Crystal	Symmetry	System	Functional	Remark	Result	observed
intermetallic CdAg5Al10	Cm	distant dopant pair	SCAN+rVV10	-	density of states within about 0.4 eV of the Fermi energy 0.331 states/eV per atom	-
Sc2Rh5CuB2	P4/mbm	C substituting for B, 1 in 8	optB88-vdW	-	density of states within about 0.4 eV of the Fermi energy 0.485 states/eV per atom	-
AlNiRu2TiSi	I4mm	-	DFT-PBEsol	-	density of states within about 0.4 eV of the Fermi energy 0.442 states/eV per atom; mixing energy relative to TiRu2NiAl2 and TiRu2NiSi2 in the P4mm structure -28.40 meV per atom	-
niobium gallium carbide MAX phase	P63/mmc	Bi atom occupying a Nb lattice site, sublattice concentration 1/16	DFT-r2SCAN	-	density of states within about 0.4 eV of the Fermi energy 0.411 states/eV per atom	-
Pb2SnS2Se	P-3m1	As substituting for Se, 1 in 4	vdW-DF2	doubtful: it includes the strain energy of another functional's geometry	substitution energy E_sub 1.85 eV	-
intermetallic Mg7Au	Fm-3m	Ca atom occupying a Mg lattice site (next to 12 Mg), sublattice concentration 1/56	r2SCAN+rVV10	doubtful: it includes the strain energy of another functional's geometry	substitution energy E_sub 0.68 eV	-
intermetallic TiNb2Al9	Fmmm	neutral vacant Nb site, 36-atom cell, μi = μi(pure element)	DFT-r2SCAN	-	energy of formation 2.90 eV	-
IrGaAl4	I41/amd	(010) surface, 10.5 Å film	DFT-PBEsol	-	surface energy per unit area 1.44 J m⁻²	-
intermetallic Pd13Au3	Amm2	Li atom occupying a Pd lattice site (site 1 of 7), sublattice concentration 1/26	BEEF-vdW	-	density of states within about 0.4 eV of the Fermi energy 1.394 states/eV per atom	-
magnesium orthosilicate	P-3m1	Pd atom occupying a Si lattice site, sublattice concentration 1/6	M08-SO	doubtful	calculated max. energy gap near EF 6.382 eV	undoped Mg2SiO4 (Pnma): optical gap = 8.4 eV (optical absorption and reflectivity)
intermetallic MnFe2Ni3(100) surface	C2/m	11.1 Å thick layer	DFT-r2SCAN	-	magnetic moment per atom 2.02 Bohr magnetons per atom	-
niobium iridium palladium silicide Nb4IrPd3Si4	Pm	neutral C interstitial, 24-atom cell, μi = μi(pure element)	DFT-HSE06	doubtful: it includes the strain energy of another functional's geometry	energy of formation 1.95 eV	-
As2OS2	P1	-	HSE06+D3	-	electron effective mass m* 0.40 m_e	-
Mn2NiAl3	P4/mmm	(110) surface, 3.9 Å film	PBEsol+DMFT	-	largest persistent d-electron local moment in the paramagnet 3.523 μ_B; instantaneous d-shell moment (maximum over sites) 3.656 μ_B	-
SbSeCl	-	2D sheet	DFT-PBEsol	-	ionization energy 5.99 eV	-
strontium aluminum telluride SrAl2Te4	Cccm	Se atom occupying a Te lattice site (site 2 of 2), sublattice concentration 1/24	DFT-r2SCAN	-	calculated max. energy gap near EF 1.989 eV; calculated highest occupied to lowest unoccupied eigenvalue gap 1.989 eV	-